Simulation summary

formula; symmetry; case; theory; remark; result; lab value
CuSbSeTe; #166; -; DFT-LDA; -; theoretical VBM–CBM gap 0.3 eV; -
FeMn3Ti4; #123; +2% biaxial strain in the (100) plane; DFT (r2SCAN); -; "cell length c 12.10 Å; density 6.439 g/cm³; ⟨dNN⟩ 2.583 Å; smallest first-neighbour distance of manganese 2.579 Å; maximum first-shell bond length around manganese 2.592 Å; ε⊥ (normal to the (100) plane) -1.256 %"; -
6H-SiC; #186; -; GFN1-xTB (tight binding); -; average volume per atom 11 Å³ per atom; volume = 10.36 Å³/atom (6-layer polytype, diffraction)
Cu3AsTe4; #121; -; PET-MAD-S 1.6 (machine-learned potential); -; formation energy -0.1 eV atom⁻¹; -
Pd2Ag3Ti3; #166; -; DFT (r2SCAN); -; average volume per atom 16 Å³ per atom; -
Ga2B2N3P; #160; on the lattice of In2B2N3P; rev-vdW-DF2; -; density of states within about 0.2 eV of the Fermi energy 0.146 states/eV per atom; -
Ru2PbS6; #162; -; r²SCAN+SOC; doubtful: so small a gap may close between the k-points; theoretical VBM–CBM gap 0.1 eV; -
ZrTa3Si2; Fmm2; -; SOGGA11; -; formation energy -0.5 eV atom⁻¹; -